Task: estimate the LDA result for lead on the bismuth site (Pb(Bi)) (site 1 of 3) in trigonal platinum dibismuthide in P31m, #157 (doped with 16.7% lead).
Answer: DOS within ~0.4 eV of EF 0.420 states/eV per atom

Task: estimate the SevenNet-l3i5 (machine-learned potential) result for the (10-10) surface of CoNiSi4 in R-3m (6.5 Å film).
Answer: surface energy σ 1.6 J/m^2

Q: What does r2SCAN+SOC give for the PdPtSbI (11-20) surface in P3m1, #156 (t_film = 8.5 Å) (remark: doubtful: it includes the strain energy of another functional's geometry)?
A: The surface energy σ is 0.4 J/m^2.

Q: What does PET-OMAD-S (machine-learned potential) give for the (100) surface of Ga2InPAs2 in I-4m2 (4.0 Å film)?
A: The surface energy σ is 0.5 J/m^2.

Task: estimate the rev-vdW-DF2 result for the (010) surface of FeNiB2 in P21/m (10.6 Å film).
Answer: electron work function 5.6 eV

Task: estimate the PBEsol result for BaSrNb₂O₆ in Fm-3m, #225.
Answer: calculated density 6.361 g/cm3, mean NN distance 2.190 Å, a-axis lattice constant 8.088 Å, average distance from Sr to its 12 nearest neighbors 2.860 Å and average distance from Ba to its 12 nearest neighbors 2.860 Å

Task: estimate the PBEsol result for a neutral arsenic vacancy defect (Vac(As)) in In₂Ga₂P₃As in Pmm2, #25 (32-atom simulation cell).
Answer: average displacement of first-nearest-neighbor atoms away from the defect site -0.190 Å and largest atomic shift in the host crystal 0.542 Å

Task: estimate the PBE result for TiMoAl6 in C2/m.
Answer: a-axis lattice constant 9.307 Å, lattice parameter b 3.802 Å, c-axis length 7.670 Å, calculated density 4.103 g/cm3, mean NN distance 2.697 Å and ∠(a, c) of the conventional cell 114.2 °

Q: What does rev-vdW-DF2 give for a two-dimensional (2D) nanosheet of rhombohedral graphite (carbon) in R-3m, #166 (2 layers thick)?
A: The cleavage energy Ecl is 0.4 J/m^2.

Q: What does r2SCAN give for arsenic on the zinc site (As(Zn)) in Li₃Zn in Fm-3m, #225 (substitution level 1/8)?
A: The substitution energy E_sub is -2.5 eV.

Q: What does LAK give for Ta₃NbC₄ in Pmmm, #47?
A: The DOS within ~0.4 eV of EF is 0.290 states/eV per atom.

Q: What does LDA give for the (11-20) surface plane of Ag (metallic silver) in R-3m, #166 (t_film = 7.1 Å) (remark: doubtful: it includes the strain energy of another functional's geometry)?
A: The surface energy σ is 1.5 J/m^2.
In the lab, Ag (Fm-3m) shows a mean surface energy of 1.14 J/m².

Q: What does PBEsol give for LiIn₃ in Pm-3m, #221 (remark: doubtful)?
A: The DOS within ~0.4 eV of EF is 0.358 states/eV per atom.

Task: estimate the HSE06@PBE result for the (110) surface of zinc-blende ZnS in F-43m (15.4 Å film).
Answer: calculated lowest direct bandgap 3.477 eV
In experiments on bulk ZnS (β, F-43m), the band gap is 3.6 eV (0 K).

Q: What does SevenNet-l3i5 (machine-learned potential) give for a two-dimensional (2D) nanosheet of Cr₂I₅Br (remark: doubtful: the cell and its end members may not have kept one structure)?
A: The E_mix (reference: CrI₃ and CrBr₃ sheets of the same type) is 6.351 meV/atom.

Task: estimate the PBE0@PBE result for a two-dimensional (2D) nanosheet of 2H-molybdenum(IV) telluride (3 layers thick).
Answer: E_vac − E_VBM 5.2 eV
Experimentally, MoTe2 (P63/mmc) has an ionisation energy of 4.9 eV ((0001) face, photoemission).

Q: What does PBE give for the ZrTiSi₂ (010) surface in P2₁/m, #11 (t_film = 3.7 Å) (remark: doubtful: it includes the strain energy of another functional's geometry)?
A: The surface energy σ is 1.8 J/m^2.

Task: estimate the PBE result for a neutral beryllium vacancy defect (Vac(Be)) in B3 beryllium monosulfide (54-atom simulation cell).
Answer: total spin moment ms of the cell 2 μB and largest on-site spin moment 0.185 μB

Task: estimate the PBE result for the ZrPtGe₂ (100) surface in Pmn2₁, #31 (t_film = 6.2 Å).
Answer: DOS within ~0.2 eV of EF 0.504 states/eV per atom

Q: What does PBEsol give for a (110) film of NbO (about 8 Å thick, with W for the outermost Nb)?
A: The DOS within ~0.2 eV of EF is 0.494 states/eV per atom.

Q: What does PBE give for M'-yttrium orthotantalate?
A: The a-axis lattice constant is 5.142 Å, the lattice parameter b is 5.525 Å, the c-axis length is 5.330 Å, the calculated density is 7.369 g/cm3, the mean NN distance is 1.984 Å and the ∠(a, c) of the conventional cell is 96.44 °.
Experimentally, it has a = 5.109, c = 5.296 Å (powder, synchrotron X-ray diffraction, on the paper's own axes). Experimentally, YTaO4 (M' monoclinic, P2/c) has a density of 7.55 g/cm³ (lightly doped phosphor).

Q: What does PBEsol give for carbon on the nitrogen site (C(N)) (site 1 of 3) in Sc₃In₂N₅ in C2/m, #12 (doped with 6.67% carbon) (remark: doubtful)?
A: The total spin moment ms of the cell is 0.342 μB and the largest on-site spin moment is 0.082 μB.

Task: estimate the PBEsol result for the MnFeNi (11-20) surface in P3m1, #156 (t_film = 4.9 Å) (remark: doubtful).
Answer: surface energy σ 3.3 J/m^2

Q: What does HSE03 give for the rock-salt scandium(III) nitride (001) surface in Fm-3m, #225 (t_film = 6.8 Å)?
A: The EA is 2.9 eV.

Q: What does WC give for the Ti₂CN (11-20) surface in R-3m, #166 (t_film = 6.1 Å)?
A: The electron work function is 3.4 eV.

Q: What does r2SCAN+D3(BJ) give for Pt₄SSe₇ in Pm, #6?
A: The V/N is 21 Å3/atom.

Q: What does PBEsol give for MgCo2 in P63/mmc?
A: The DOS within ~0.4 eV of EF is 1.124 states/eV per atom, the spin polarization near the Fermi level is -49.42 % and the largest on-site spin moment is 1.352 μB.

Task: estimate the PBE result for the Si₂As₂O (010) surface in Cmc2₁, #36 (t_film = 12.6 Å).
Answer: E_vac − E_VBM 5.1 eV

Q: What does r2SCAN+rVV10 give for bismuth on the hafnium site (Bi(Hf)) (site 2 of 2) in Hf₃ZrN₄ in Imm2, #44 (doped with 16.7% bismuth)?
A: The DOS within ~0.4 eV of EF is 0.259 states/eV per atom.

Task: estimate the rev-vdW-DF2 result for a two-dimensional (2D) nanosheet of Ge₂PBr in Pmn2₁, #31 (2 layers thick).
Answer: EA 4.5 eV

Q: What does SevenNet-0 (machine-learned potential) give for a neutral nitrogen vacancy defect (Vac(N)) (next to 1 Ga and 3 In) in InGaN₂ in P3m1, #156 (+1% biaxial epitaxial strain on (0001) (ordered-phase indexing), 36-atom simulation cell, elemental phases as reference)?
A: The energy of formation is 1.5 eV.

Task: estimate the PBEsol result for the (11-20) surface of In2AlSb3 in P3m1 (9.1 Å film).
Answer: EA 4.0 eV